Ag₆Al [No. 139] by DFT (r2SCAN) -> volume 17.0 Å3/atom
Zr₁₁Fe₄Zn₉ [No. 65] by DFT (r2SCAN) -> volume 17.6 Å3/atom
Ca₂Au₅Zn₄ [No. 71] by DFT (r2SCAN) -> volume 19.9 Å3/atom
BaSr₂CaSb₂O [No. 107] by r2SCAN+rVV10 -> volume 30.8 Å3/atom
BaCaCdCl₆ [No. 163] by r2SCAN+rVV10 -> volume 30.1 Å3/atom
K₃TaF₈ [No. 186] by DFT (r2SCAN) -> volume 15.2 Å3/atom [experimental value: volume 15.53 Å³/atom (298 K, diffraction)]
SrAg₂Te₂ [No. 15] by r2SCAN+rVV10 -> volume 30.3 Å3/atom
ScNi3 [R-3m] by DFT (r2SCAN) -> volume 12.9 Å3/atom